crystal; space group; system; theory; remark; result; measured
BaCaTi2O6; P4/mmm; (110) surface; r²SCAN; may be polar; surface formation energy 3.55 J m⁻²; -
monoclinic strontium technetium nitride SrTcN3; C2/c, #15; -; r²SCAN; -; "density 4.56 g/cm^3; energy relative to the most stable decomposition products 85 meV per atom; cohesive energy Ec 5.01 eV per atom"; -
orthorhombic potassium sodium sulfide KNaS; Pnma, #62; -; r2SCAN+rVV10; -; "density 2.13 g/cm^3; energy relative to the most stable decomposition products -39 meV per atom; cohesive energy Ec 3.02 eV per atom"; -
cubic calcium titanium fluoride CaTiF6; Fm-3m, #225; -; r²SCAN; -; calculated Eg 5.39 eV; -
AgZnGaSe3; Cm; -; strained cells' levels (r2SCAN, without spin-orbit coupling); -; electron DP constant 5.7 eV; -
rhombohedral yttrium oxide YO; R-3m, #166; -; r2SCAN+rVV10; -; net spin moment 0.00 μ_B/atom; -
rhombohedral zinc beryllium sulfide Zn3BeS4; R3m, #160; -; r²SCAN; -; calculated Eg 3.17 eV; -
orthorhombic Y2SeS2; Immm, #71; -; HSE06+D3; -; calculated Eg 2.58 eV; -
orthorhombic scandium telluride Sc2Te; Pnma, #62; -; r²SCAN; -; "plasma frequency anisotropy ωp,mid/ωp,max along the principal axes 0.53; integrated solar absorptance A_sol of an optically flat surface 54 %; visible light transmittance of a film 10 nm thick 40 %; plasmonic figure of merit −ε′/ε″ at 633 nm 0.00; R(633 nm) 44 %; difference in %R between polarizations (λ = 633 nm) 6 points"; -
tetragonal scandium molybdenum oxide Sc2MoO6; P4_2/mnm, #136; -; GGA-PBEsol; -; "temperature coefficient of the bandgap dE_g/dT around 300 K, excluding thermal expansion -0.392 meV/K; electronic dielectric constant calculated with PBEsol 6.20; static dielectric permittivity εs from the PBEsol functional 55.8; PBEsol mean polar optical phonon energy 77 meV"; -
P2-CoNaO2; P6_3/mmc, #194; (10-10) face, spin-restricted; r2SCAN+U; -; E_vac − E_VBM 3.79 eV; -
monoclinic chromium iron silicide CrFeSi2; P2_1, #4; -; r²SCAN; -; bulk modulus 183 GPa; -
hexagonal GaI3O9; P6_3, #173; -; HSE; -; "calculated direct gap Eg^dir 4.96 eV; calculated Eg (with SOC) 4.84 eV"; optical gap 3.94 eV (at an unstated temperature, by optical measurement), band gap 3.94 eV (powder, optical measurement)
tetragonal thallium holmium telluride TlHo5Te4; I4/m, #87; -; r²SCAN; -; "plasma frequency anisotropy ωp,mid/ωp,max along the principal axes 0.87; integrated solar absorptance A_sol of an optically flat surface 57 %; visible light transmittance of a film 200 nm thick 0.00 %; plasmonic figure of merit −ε′/ε″ at 555 nm 0.00; R(555 nm) 38 %; difference in %R between polarizations (λ = 555 nm) 4 points"; -
orthorhombic Y3SbTe2; Immm, #71; -; r2SCAN+rVV10; -; bulk modulus 66 GPa; -
8H-SiC; -; -; r²SCAN; -; electron effective mass 0.40 mₑ; SiC (α, P63mc): electron mass 0.6 m_e (averaged effective mass)